At the PET-OMAD-S (machine-learned potential) level, GaAlNAs (R3m) (+0.75% (0001) biaxial strain) shows a volume of 16.7 Å³ per atom. According to PBEsol, CuNi3In2 (P-6m2) (+1% biaxial strain in the (0001) plane) (remark: doubtful) has a strain normal to the (0001) plane of -0.603 %. According to RPBE, a sheet of lead tin sulfide PbSnS2 (in-plane ε_xx = ε_yy = +1.5%) (remark: doubtful) has an electron affinity of 3.36 eV. At the PBEsol level, the gallium aluminum nitride Ga2AlN3 (P63mc) shows a volume of 11.1 Å³ per atom. According to LDA, PbHgSSe (R3m) has a calculated band gap of 0.30 eV. According to LDA, ordered In0.5Ga0.5AlO3 (Cm) has a volume of 10.5 Å³ per atom. According to revTPSS, Zr3Sn3N8 (R3) has a mean electron mass of 0.27 electron masses. At the MACE-MPA-0+D3(BJ) (machine-learned potential) level, LuNbP2I2 (Pm) (+4.5% biaxial strain in the (100) plane) shows an energy relative to the unstrained cell of 29.02 meV/atom and a mean in-plane stress, positive in tension of 3.622 GPa. According to LDA, ordered Mg0.5Zn0.5S0.75Se0.25 (P3m1) has a mean electron mass of 0.18 electron masses. At the r2SCAN level, cubic Laves phase LaAl2 (remark: without LO-TO splitting) shows a top optical phonon of 315 cm⁻¹. According to rSCAN, the copper tantalum oxide Cu2Ta2O7 (C2) has a largest spin moment on one atom of 0.658 μB. At the MACE-MPA-0 (machine-learned potential) level, intermetallic TiNbRu2 (P4/mmm) shows a shear modulus (Hill average) of 72.50 GPa, a Young's modulus (Hill average) of 196.1 GPa, an elastic constant C11 of 363.6 GPa, an elastic constant C12 of 119.2 GPa, an elastic constant C13 of 175.3 GPa and an elastic constant C33 of 326.3 GPa. According to PBE, Co4NiSi10 (C2/m) (-3.6% uniaxial strain along [010]) has a volume of 12.8 Å³ per atom. At the PBE+D3(BJ) level, the tin oxide SnO (Cmc21) shows a lattice constant a of 4.585 Å, a lattice constant b of 5.146 Å, a lattice constant c of 11.87 Å, a density of 6.388 g/cm³, a mean distance to the nearest neighbour of 2.168 Å and a shortest distance from Sn to its first shell of neighbours of 2.167 Å. As measured, it has a = 5, b = 5.72, c = 11.12 Å (diffraction, on the paper's own axes). As measured, SnO (P4/nmm) has a density of 6.45 g/cm³ (given as specific gravity). At the SCAN level, the palladium nickel silicide PdNiSi2 (Pmn21) shows a density of states within about 0.2 eV of the Fermi level of 0.276 states/eV per atom. At the PBE level, ordered Mg0.75Zn0.25Se (P-43m) shows a mean electron mass of 0.17 electron masses. According to rSCAN, rock-salt CsCl (Fm-3m) has a volume of 42.8 Å³ per atom. Experimentally, it has a volume of 43.24 Å³/atom (diffraction). According to PBEsol, ScCu2GaO4 (P312) (+1.5% biaxial strain in the (0001) plane) has a volume of 12.1 Å³ per atom. According to rev-vdW-DF2, the molybdenum tin sulfide MoSn3S8 (R-3m) (-3.6% (11-20) biaxial strain) (remark: doubtful: differences from other cells or methods may come from unequal k-meshes, smearings or other settings) has a net moment of 0.10 μB per atom. At the r2SCAN level, the barium nickel aluminum fluoride Ba2NiAlF9 (P21) shows a largest spin moment on one atom of 1.750 μB. According to PET-MAD-S 1.6 (machine-learned potential), the indium aluminum arsenide In2Al5As7 (I-4m2) (+1.5% (110) biaxial strain) has a volume of 24.7 Å³ per atom. At the PBEsol level, HgZnS2 (P63mc) shows a lowest optical phonon at the zone centre (negative if imaginary) of 24.27 cm⁻¹. At the HSE06 level, anatase TiO2 (I41/amd) (-1% (110) biaxial strain) shows a calculated smallest direct gap of 3.877 eV. As measured, unstrained TiO2 (anatase, I41/amd) has a smallest direct gap of 3.5 eV. According to LDA, B2 NaI has a volume of 30.0 Å³ per atom. Experimentally, NaI (Fm-3m) has a volume of 33.90 Å³/atom (diffraction). According to PBEsol, CuO (P42/mmc) has an energy of formation of -0.65 eV per atom. Experiment gives CuO (monoclinic, C2/c) a formation enthalpy of -155.2 kJ/mol, or -0.8043 eV/atom (298 K). At the CHGNet 0.3.0+D3(BJ) (machine-learned potential) level, 1T-HfSe2 (-1.5% (0001) biaxial strain) shows a lowest optical phonon at the zone centre (negative if imaginary) of 87.36 cm⁻¹. According to PBEsol, Al2PSb (P3m1) (-3% uniaxial strain along [11-20], other dimensions held) has an energy relative to the unstrained cell of 8.471 meV/atom and a uniaxial stress, positive in tension of -3.715 GPa. According to PBEsol, the zirconium tungsten oxide ZrWO5 (I4mm) (at p = 4.5 GPa) has a change in volume of -3.395 %. At the PBE level, double perovskite Ca2TiSiO6 shows a lattice constant a of 7.481 Å, a density of 3.999 g/cm³ and a mean distance to the nearest neighbour of 1.979 Å. Experimentally, Ca2TiSiO6 (Fm-3m) has a = 7.41 Å (diffraction). According to PBEsol, K2CuSb (Cmcm) (-1% biaxial strain in the (001) plane) has a hole mass (harmonic mean over directions) of 1.285 m_e. According to r2SCAN, TiNbRu4IrAl3 (Amm2) has a lattice constant a of 3.074 Å, a lattice constant b of 4.317 Å, a lattice constant c of 21.34 Å, a density of 9.598 g/cm³, a mean distance to the nearest neighbour of 2.566 Å and a shortest distance from Ti to its first shell of neighbours of 2.504 Å. At the PET-OMat-S (machine-learned potential) level, intermetallic Fe2MnPdNi4 (Pmmm) (remark: not the ground state) shows a shear modulus (Hill average) of 71.26 GPa and a Young's modulus (Hill average) of 185.8 GPa.